DFT results

compound	space group	case	functional	theoretical band gap [eV]	experiment
Y2LuAlO6	R-3	-	PBEsol	4.1	-
CsClF6	R-3	+1.6% biaxial strain in the (0001) plane	r2SCAN+D3(BJ)-ATM	3.7	-
rhombohedral Br6 In2 La1 Rb1	R3, No. 146	-	HSEsol	3.9	-
orthorhombic La4 O4 Se3	Amm2, No. 38	-2.4% biaxial strain in the (010) plane	PBEsol	1.0	unstrained La4 O4 Se3 (Amm2): band gap 1.89 eV (diffuse reflectance)
rhombohedral Ni1 Pt1	R-3m, No. 166	+2.25% biaxial strain in the (10-10) plane	HLE17	0.0	unstrained Pt0.5Ni0.5 (alloy, disordered fcc, Fm-3m): band gap 0 eV (a metal, no gap)
rhombohedral Bi2 S3	R-3c, No. 167	-	SCAN+rVV10	1.0	Bi2 S3 (phase not stated): band gap 1.3 eV (direct, approximate)
tetragonal Au1 Ga1 Se2	I-42d, No. 122	on the lattice of AgGaSe2	HSE06	0.2	-
2H-SiC	P63mc	+0.8% biaxial strain in the (11-20) plane	r2SCAN0	4.1	unstrained SiC (2H, P63mc): band gap 3.2 eV
K2ZnSe2	Ibam	on the lattice of K2ZnTe2	r2SCAN+D4	2.1	-
orthorhombic Mg1 Pd5	Cmmm, No. 65	at 1.5 GPa	vdW-DF-cx	0.0	-
ilmenite-type CdSnO3	-	-	HSE06	2.8	band gap 3.07 eV (ilmenite)
Cd3HgTe4	Pmm2	-	HSE06	1.1	Cd0.75Hg0.25Te (alloy, F-43m): optical gap 1.15 eV (film, electrodeposited as x = 0.72, annealed at 300 C with Hg loss, optical absorption)
chalcopyrite CuGaTe2	I-42d	+1.5% uniaxial strain along [110]	DD-PBE0	0.8	CuGaTe2 (I-42d): band gap 1.24 eV (300 K, p-type)
monoclinic B3 In1 N4	Cm, No. 8	-0.5% biaxial strain in the (001) plane	MS1	0.9	-
monoclinic Pt1 S3 Te3 Zr2	Cm, No. 8	-	HISS	0.8	-
triclinic Ca2 O7 V2	P-1, No. 2	-1% biaxial strain in the (001) plane	HSEsol	4.6	unstrained Ca2 O7 V2 (P-1): band gap 2.67 eV (powder, UV-visible absorption edge)